First-principles data

Pt7Ir (space group Fm-3m) by DFT-PBEsol => cell volume per atom 14.9 A^3/atom
Pt<sub>3</sub>ZrTeSe<sub>7</sub> (space group P3m1, no. 156), pressure: 1 GPa by mBEEF => N(E) within ~0.4 eV of E<sub>F</sub> 0.245 states/eV per atom
BaAg<sub>2</sub>As<sub>2</sub> (space group I4/mmm, no. 139), +1.6% axial strain in the [001] direction by PET-MAD-S 1.6 (machine-learned potential) => cell volume per atom 23.6 A^3/atom; vs observed: unstrained BaAg2As2 (I4/mmm): volume = 23.02 Å³/atom (295 K, diffraction)
HfCo<sub>6</sub>Ge<sub>6</sub> (space group P6/mmm, no. 191), +1.6% (10-10) biaxial strain, out-of-plane dimension fixed by DFT-r2SCAN => N(E) within ~0.4 eV of E<sub>F</sub> 0.608 states/eV per atom, strain energy per atom 9.753 meV/atom, mean in-plane stress σ<sub>∥</sub> (positive = tensile) 7.276 GPa
ordered Hf<sub>2</sub>In<sub>0.5</sub>Ga<sub>0.5</sub> (space group Cmmm, no. 65), -1.2% axial strain in the [010] direction by PET-OMat-S (machine-learned potential) => cell volume per atom 21.1 A^3/atom
Cs<sub>4</sub>RbAuO<sub>2</sub>Te (space group P4/mmm, no. 123), fixed Cs<sub>4</sub>RbAuO<sub>2</sub>Se cell by SevenNet-0 (machine-learned potential) => G<sub>H</sub> 7.23 GPa, Hill Young's modulus E<sub>H</sub> 19.13 GPa, elastic modulus C<sub>11</sub> 32.17 GPa, elastic modulus C<sub>12</sub> 7.84 GPa, elastic modulus C<sub>13</sub> 11.55 GPa, elastic modulus C<sub>33</sub> 36.61 GPa
HfMnIr (space group Imma, no. 74) by PBEsol+DMFT => largest long-lived d-shell local moment in the paramagnetic state 1.814 μB, maximum instantaneous local moment of a d shell 2.599 μB
FeCoPt6 (space group I4/mmm) by SevenNet-0 (machine-learned potential) (remark: without LO-TO splitting) => highest-frequency Γ mode without LO–TO splitting 224 1/cm